First-principles data

When Zr$_{2}$CrSi$_{6}$ (space group No. 21) (under biaxial strain of -1.2% in the (100) plane) is calculated with DFT-PBE, the cell volume per atom is 14.9 Å^3/atom. When WMoS$_{3}$Se (space group No. 156) (under biaxial strain of -1% in the (0001) plane) is calculated with SevenNet-l3i5+D3(BJ) (machine-learned potential), the cell volume per atom is 17.7 Å^3/atom. Experimentally, Li2PdO2 (Immm) has a volume of 10.41 Å³/atom (diffraction). When Li$_{2}$PdO$_{2}$ (space group No. 71) is calculated with DFT-PBEsol, the cell volume per atom is 10.2 Å^3/atom. We ran DFT-PBE on TaLiS$_{2}$ (space group No. 194) and found that its cell volume per atom is 18.9 Å^3/atom. When rhenium hexachloride (space group No. 148) (uniaxial [0001] strain of -3%) is calculated with r2SCAN+rVV10, the cell volume per atom is 23.2 Å^3/atom. When Sr2ZrTiO6 (space group P4/mmm) is calculated with DFT-r2SCAN, the cell volume per atom is 13.1 Å^3/atom. We ran DFT-PBEsol on Hg$_{4}$Se$_{3}$S (space group No. 215) (under biaxial strain of +1.2% in the (001) plane) and found that its cell volume per atom is 28.3 Å^3/atom. Experimentally, unstrained AgGaSe2 (I-42d) has a volume of 24.26 Å³/atom (diffraction). We ran DFT-PBE on chalcopyrite AGSe (under biaxial strain of -1.2% in the (001) plane) and found that its cell volume per atom is 25.6 Å^3/atom. When TaNbO$_{5}$ (space group No. 8) is calculated with PET-MAD-S 1.6 (machine-learned potential), the cell volume per atom is 17.3 Å^3/atom. We ran PBE+D3(BJ) on AlBN$_{2}$ (space group No. 156) and found that its cell volume per atom is 11.0 Å^3/atom. In experiments on AlAs (F-43m), the volume is 22.67 Å³/atom (diffraction). We ran PBE+D3(BJ) on NiAs-type AlAs (space group P63/mmc) and found that its cell volume per atom is 17.9 Å^3/atom. Experiment gives Li2O (Fm-3m) a volume of 8.22 Å³/atom (diffraction). When lithia (space group No. 224) is calculated with PBE+SOC, the cell volume per atom is 12.5 Å^3/atom. We ran MACE-MPA-0 (machine-learned potential) on SrAg$_{4}$PbO$_{4}$ (space group No. 5) and found that its cell volume per atom is 19.0 Å^3/atom. We ran DFT-PBE on Ga$_{2}$SiO$_{5}$ (space group No. 62) (under biaxial strain of -1% in the (010) plane) and found that its cell volume per atom is 11.6 Å^3/atom. We ran DFT (LDA) on Sb$_{4}$As$_{3}$I$_{3}$ (space group No. 12) (under biaxial strain of +1% in the (001) plane) and found that its cell volume per atom is 29.5 Å^3/atom. Experimentally, Ge (Fd-3m) has a volume of 22.64 Å³/atom (298 K, diffraction). We ran DFT-PBE on germanium-I and found that its cell volume per atom is 24.0 Å^3/atom. When Sn2SiGe3 (space group P3m1) (+0.75% biaxial strain in the (0001) plane) is calculated with PET-OMAD-S (machine-learned potential), the cell volume per atom is 26.3 Å^3/atom. We ran DFT (LDA) on Pb4Te3Se (space group Pm-3m) (+2% uniaxial strain along [110]) and found that its cell volume per atom is 31.1 Å^3/atom. When Heusler MnNi$_{2}$Ge (space group No. 225) is calculated with MACE-MPA-0 (machine-learned potential), the cell volume per atom is 12.3 Å^3/atom. We ran r2SCAN+D3(BJ) on In6Ga2Te3Se5 (space group Pm) (+2% biaxial strain in the (001) plane) and found that its cell volume per atom is 31.5 Å^3/atom. We ran DFT-PBE on Mg$_{4}$SnSiO$_{8}$ (space group No. 10) (at 3 gigapascals) and found that its cell volume per atom is 10.1 Å^3/atom. When Ti$_{2}$Nb$_{2}$MoN$_{5}$ (space group No. 8) (under biaxial strain of +3.6% in the (001) plane) is calculated with PET-OMAD-S (machine-learned potential), the cell volume per atom is 10.3 Å^3/atom. We ran PBE+U on NaMnHg2F7 (space group Imma) and found that its cell volume per atom is 15.3 Å^3/atom. When BaSrNb2O6 (space group P4/mmm) (-1.5% biaxial strain in the (001) plane) is calculated with MACE-MPA-0 (machine-learned potential), the cell volume per atom is 13.6 Å^3/atom.